DFT results

Task: estimate the WC result for hexagonal Hf2S (P63/mmc, #194) (strained +1.5% in shear between [0001] and [11-20]).
Answer: calculated energy band gap 0.00 eV

Task: estimate the HISS result for Ni3In (Pm-3m) (+5.4% shear strain between [110] and [001]).
Answer: calculated energy band gap 0.00 eV
Experiment gives unstrained Ni3In (P63/mmc) a band gap of 0 eV (a metal, no gap).

Q: What does HSE give for chalcopyrite CuAlS2 (I-42d) (-2% biaxial strain in the (110) plane)?
A: The calculated energy band gap is 3.00 eV.
Experiment gives unstrained CuAlS2 (I-42d) a band gap of 3.4 eV.

Q: What does vdW-DF2 give for BaCa4Te3Se2 (Cm)?
A: The calculated energy band gap is 1.62 eV.

Q: What does r²SCAN give for rhombohedral Mn2MgC (R3m, #160)?
A: The calculated energy band gap is 0.00 eV.

Task: estimate the HSE result for orthorhombic BiYLa2Te2 (Imm2, #44) (+1.2% uniaxial strain parallel to [001]).
Answer: calculated energy band gap 0.00 eV

Task: estimate the GGA-PBEsol result for hexagonal Ir3Mo (P63/mmc, #194) (+1.5% uniaxial strain parallel to [1-100]).
Answer: calculated energy band gap 0.00 eV

Q: What does CAM-B3LYP give for orthorhombic In3GaP2Bi2 (Amm2, #38)?
A: The calculated energy band gap is 0.94 eV.

Q: What does r²SCAN+rVV10 give for hexagonal Ga2Co2S5 (P63/mmc, #194) (lattice parameters set to Fe2Ga2S5 values)?
A: The calculated energy band gap is 0.00 eV.

Task: estimate the GGA-PBEsol result for orthorhombic SnKScS4 (Imma, #74) (remark: doubtful: the gap is so narrow that the bands may be crossed or inverted).
Answer: calculated energy band gap 0.14 eV

Task: estimate the r²SCAN result for hexagonal Ti2GeN (P63/mmc, #194).
Answer: calculated energy band gap 0.00 eV

Q: What does TPSSh give for YSc4AlN6 (P3m1)?
A: The calculated energy band gap is 0.76 eV.